DFT results

When the (001) surface plane of orthorhombic Gd₂O₄Sr (Pnma, orthorhombic) is calculated with r²SCAN, the VBM depth below vacuum is 5.10 eV. When the (102) surface plane of orthorhombic AsGaInP (I2₁2₁2₁, orthorhombic) is calculated with r2SCAN+rVV10, the VBM depth below vacuum is 5.31 eV. When orthorhombic BeCd₃S₄ (Pmn2₁, orthorhombic) is calculated with HSE06, the theoretical band gap E_g is 2.79 eV. We ran G0W0 from r2SCAN on monoclinic Ag₂O₄SiZn (Pc, monoclinic) and found that its electron complexity factor (G0W0) is 1, its G0W0 electron effective mass along the lightest direction is 0.31 m_e, its G0W0 electron effective mass along the heaviest direction is 0.40 m_e, its assured electron Fermi-surface complexity factor N_v*K* at the G₀W₀ level is 1 and its assured electron density-of-states effective mass (G0W0) is 0.34 m_e. We ran HSE06 on rutile manganese(II) fluoride and found that its theoretical direct gap E_g^dir is 4.87 eV. As measured, it has a band gap of 9.0 eV (rutile). When monoclinic In₄Mg₇Pr₃ (C2/m, monoclinic) is calculated with r2SCAN+rVV10, with independent particles, the imaginary refractive index k of the film at 193 nm is 1.90, the real part of the film's complex refractive index at 193 nm is 0.51 and the thickness giving an optical density (OD) of 3 at a wavelength of 193 nm is 62 nm. We ran r²SCAN on rhombohedral C₃Ga₂Ta₅ (R3̄m, rhombohedral) and found that its current spin polarization P (majority minus minority) is 0.00 %, its lowest plasma frequency ω_p along any direction is 1.57 eV, its largest plasma energy ħω_p along any direction is 3.82 eV, its ρλ is 26.9 10⁻¹⁶ Ω m², its ρλ along the best axis is 20.0 10⁻¹⁶ Ω m² and its (ρλ)_max (worst axis) is 85.2 10⁻¹⁶ Ω m². We ran HSE06 on 1T-zirconium diselenide and found that its theoretical band gap E_g is 1.05 eV. When it is measured, the band gap is 1.2 eV (1T). When tetragonal AgCdCuSiTe₄ (I4̄, tetragonal) is calculated with r²SCAN, the average volume per atom is 29.7 Å3/atom. We ran r2SCAN+rVV10 on CaPo (Fm-3m) and found that its B_0 is 37 GPa. We ran r2SCAN+rVV10 on tetragonal AlInS₄Zn (I4̄, tetragonal) and found that its lattice thermal conductivity κ_a at room temperature from r2SCAN BTE calculations is 9.23 W/(m·K), its lattice contribution to the thermal conductivity along b at room temperature (Boltzmann transport, r2SCAN meta-GGA) is 9.23 W/(m·K), its phonon thermal conductivity along the c axis at room temperature from r2SCAN Boltzmann transport calculations is 10.43 W/(m·K), its MFP below which phonons contribute 50% of κ_lat at room temperature (r²SCAN, BTE) is 139.6 nm, its mean κ_lat at room temperature with no phonon–isotope scattering (r2SCAN phonon BTE) is 9.77 W/(m·K) and its r2SCAN BTE 4ph share of heat-carrying phonon scattering at room temperature is 8.5 %. When orthorhombic AgTeY₂ (Cmcm, orthorhombic) is calculated with HSE06, the average volume per atom is 27.2 Å3/atom.